Computed values

## Ba$_{4}$PtP (space group #15)
PET-OMAD-S (machine-learned potential) results
volume: 44 Å³/atom

## Mg2ZnN2 (space group C2/m)
r²SCAN+D3(BJ)-ATM results
volume: 13 Å³/atom

## La4CoBi2 (space group Cmmm)
AM05 results
volume: 29 Å³/atom

## Na$_{2}$AgBi$_{3}$ZrS$_{8}$ (space group #12)
r2SCAN results
volume: 24 Å³/atom

## Mg4In3 (space group Immm)
PBEsol results
volume: 22 Å³/atom

## NiCu2Zn3 (space group P4/mmm)
PBEsol results
volume: 12 Å³/atom

## PdAg2F5 (space group C2/c)
SevenNet-l3i5+D3(BJ) (machine-learned potential) results
volume: 15 Å³/atom

## Mg$_{3}$Pd$_{2}$Ag$_{3}$ (space group #189)
PET-OMat-S (machine-learned potential) results
volume: 18 Å³/atom

## Ta$_{2}$RuCo$_{3}$Ni$_{2}$ (space group #65)
r2SCAN results
volume: 12 Å³/atom

## InTeS$_{2}$ (space group #166)
r2SCAN results
volume: 26 Å³/atom

## monoclinic AgInSeSO8 (space group Cm, no. 8)
GAM results
volume: 15 Å³/atom

## Al3PAs2 (space group C2)
HSE06 results
volume: 22 Å³/atom

## Rh3In (space group I4/mmm)
r2SCAN results
volume: 15 Å³/atom

## Ir$_{21}$Al$_{2}$Cd (space group #71)
PET-MAD-S 1.6 (machine-learned potential) results
volume: 14 Å³/atom

## SmPtSi (space group #109)
MACE-MPA-0 (machine-learned potential) results
volume: 21 Å³/atom

## Cu$_{2}$CdGeSeTe$_{3}$ (space group #8)
HSE06 results
volume: 27 Å³/atom

## Cd$_{2}$Si$_{2}$SbAs$_{3}$ (space group #5)
r2SCAN results
volume: 25 Å³/atom

## MnIn (space group #123)
SevenNet-0 (machine-learned potential) results
volume: 18 Å³/atom

## Sc$_{4}$IrCu$_{2}$In (space group #166)
PBEsol results
volume: 18 Å³/atom

## LaSO (space group Cmce)
SevenNet-l3i5 (machine-learned potential) results
volume: 20 Å³/atom
measured: volume 19.43 Å³/atom (diffraction)

## TaAu4 (space group I4/mmm)
r²SCAN+D3(BJ) results
volume: 17 Å³/atom

## MnNi$_{3}$ (space group #166)
PBEsol results
volume: 11 Å³/atom
measured: MnNi3 (Pm-3m): volume 11.60 Å³/atom (diffraction)

## Sc5AgSe6S2 (space group R3m)
HSE06 results
volume: 24 Å³/atom

## orthorhombic Li2TlAsSe2S2 (space group Fmm2, no. 42)
AM05 results
volume: 24 Å³/atom

## Ca2Pd2Bi (space group C2/c)
r²SCAN+SOC results
volume: 23 Å³/atom

## Zr$_{4}$CoPt (space group #97)
PET-OMat-S (machine-learned potential) results
volume: 19 Å³/atom

## CoCuAl5 (space group R3m)
EAM (force field) results
remark: doubtful: it relaxed to a cell whose proportions differ from the given one's by over 8%
volume: 15 Å³/atom

## ZrSnS$_{3}$Se (space group #31)
rVV10 results
volume: 25 Å³/atom

## PdAu$_{3}$In$_{3}$Sn$_{3}$ (space group #156)
PET-OMat-S (machine-learned potential) results
volume: 24 Å³/atom

## MoPtNi$_{2}$ (space group #119)
r2SCAN results
volume: 13 Å³/atom

## In$_{3}$GaAl$_{2}$As$_{5}$P (space group #8)
PET-OMAD-S (machine-learned potential) results
volume: 25 Å³/atom

## Ba$_{3}$As$_{2}$S$_{8}$ (space group #164)
HSE06 results
volume: 27 Å³/atom